rock-salt KBr [No. 225] by PBEsol -> Poisson's ratio (Hill average) 0.277, longitudinal speed of sound in a polycrystal 3.067 km/s, transverse speed of sound in a polycrystal 1.705 km/s, elastic Debye temperature 172.5 K; vs experiment: Poisson's ratio = 0.283 (rock salt, 298 K, Hill average of single-crystal constants, ultrasonic pulse), longitudinal speed of sound = 3.08 km/s (at 298 K), transverse speed of sound = 1.696 km/s (rock salt, single crystal, 300 K, Hill average of single-crystal constants, ultrasonic pulse), Debye temperature = 177 K (rock salt)
zinc-blende BeS [F-43m] by PBEsol -> Poisson's ratio (Hill average) 0.222, longitudinal speed of sound in a polycrystal 8.770 km/s, transverse speed of sound in a polycrystal 5.243 km/s, elastic Debye temperature 713.6 K
zinc-blende BP, biaxial ε_∥ = -0.75%, (110) plane by PBEsol -> Poisson's ratio (Hill average) 0.144, longitudinal speed of sound in a polycrystal 11.45 km/s, transverse speed of sound in a polycrystal 7.389 km/s, elastic Debye temperature 1073 K; vs experiment: unstrained BP (F-43m): Poisson's ratio = 0.19, Debye temperature = 985 K
rock-salt ScP [No. 225] by PBE -> Poisson's ratio (Hill average) 0.233, longitudinal speed of sound in a polycrystal 7.381 km/s, transverse speed of sound in a polycrystal 4.357 km/s, elastic Debye temperature 541.2 K
bcc Rb by r²SCAN (remark: doubtful) -> Poisson's ratio (Hill average) 0.347; vs experiment: Poisson's ratio = 0.3 (bcc, 298 K)
rock-salt CsBr [No. 225] by PBE -> Poisson's ratio (Hill average) 0.287, longitudinal speed of sound in a polycrystal 2.213 km/s, transverse speed of sound in a polycrystal 1.210 km/s, elastic Debye temperature 108.7 K; vs experiment: CsBr (CsCl structure, Pm-3m): Poisson's ratio = 0.266 (polycrystal, 298 K, Voigt-Reuss-Hill average of single-crystal constants, from single-crystal elastic constants), transverse speed of sound = 1.393 km/s (polycrystal, derived from elastic constants and density, VRH average); CsBr (CsCl type, Pm-3m): longitudinal speed of sound = 2.478 km/s (single crystal, 298 K, Hill average of single-crystal constants, ultrasonic pulse), Debye temperature = 151 K (298 K)
rock-salt ZnO [Fm-3m] by PBEsol -> Poisson's ratio (Hill average) 0.335, longitudinal speed of sound in a polycrystal 6.365 km/s, transverse speed of sound in a polycrystal 3.168 km/s, elastic Debye temperature 495.2 K; vs experiment: ZnO (P63mc): Poisson's ratio = 0.36 (polycrystal, 298 K), longitudinal speed of sound = 5.96 km/s (Voigt-Reuss-Hill average of measured elastic constants), Debye temperature = 419 K (298 K, from elastic constants, sound velocities); ZnO (zincite, P63mc): transverse speed of sound = 2.95 km/s
β-CsCl by PBEsol -> Poisson's ratio (Hill average) 0.303, longitudinal speed of sound in a polycrystal 2.643 km/s, transverse speed of sound in a polycrystal 1.404 km/s, elastic Debye temperature 135.4 K; vs experiment: CsCl (CsCl structure, Pm-3m): Debye temperature = 159 K (298 K, from elastic constants, from room-temperature elastic constants); CsCl (CsCl type, Pm-3m): longitudinal speed of sound = 2.82 km/s (286 K, Hill average from single-crystal constants, ultrasonic pulse), transverse speed of sound = 1.576 km/s (293 K, Hill average from single-crystal constants, ultrasonic pulse); CsCl (cubic, Pm-3m): Poisson's ratio = 0.27 (293 K, polycrystal average from single-crystal data)
antifluorite Na2O by PET-OMAD-S (machine-learned potential) -> Poisson's ratio (Hill average) 0.247, longitudinal speed of sound in a polycrystal 6.061 km/s, transverse speed of sound in a polycrystal 3.512 km/s, elastic Debye temperature 479.4 K
cubic SrF2 [Fm-3m], at 3 GPa by PBEsol -> Poisson's ratio (Hill average) 0.316, longitudinal speed of sound in a polycrystal 5.462 km/s, transverse speed of sound in a polycrystal 2.836 km/s, elastic Debye temperature 380.5 K; vs experiment: SrF2 (Fm-3m) at ambient pressure: Poisson's ratio = 0.29; SrF2 (cubic, Fm-3m) at ambient pressure: Debye temperature = 378 K (single crystal); SrF2 (fluorite, Fm-3m) at ambient pressure: longitudinal speed of sound = 5.208 km/s (300 K, Hill average of single-crystal constants, ultrasonic pulse), transverse speed of sound = 2.844 km/s (300 K, Hill average of single-crystal constants, ultrasonic pulse)
3C-SiC [No. 216] by PBEsol -> Poisson's ratio (Hill average) 0.169, Vickers hardness (empirical estimate) 28.37 GPa, longitudinal speed of sound in a polycrystal 12.10 km/s, transverse speed of sound in a polycrystal 7.637 km/s, elastic Debye temperature 1149 K; vs experiment: Poisson's ratio = 0.16 (beta, ceramic, sintered, about 93% dense), Vickers hardness = 2500 kgf/mm², or 24.52 GPa (β, pressureless-sintered dense commercial ceramic), longitudinal speed of sound = 11.2 km/s (cubic), Debye temperature = 1200 K (3C, quoted as acoustic-phonon Debye temperature, approximate); SiC (phase not stated): transverse speed of sound = 7.3 km/s
γ-CuI by PBEsol -> Poisson's ratio (Hill average) 0.349, longitudinal speed of sound in a polycrystal 3.440 km/s, transverse speed of sound in a polycrystal 1.658 km/s, elastic Debye temperature 186.8 K; vs experiment: longitudinal speed of sound = 2.797 km/s (zincblende, single crystal, 300 K, Hill average of single-crystal constants, ultrasonic pulse), Debye temperature = 181 K (zincblende)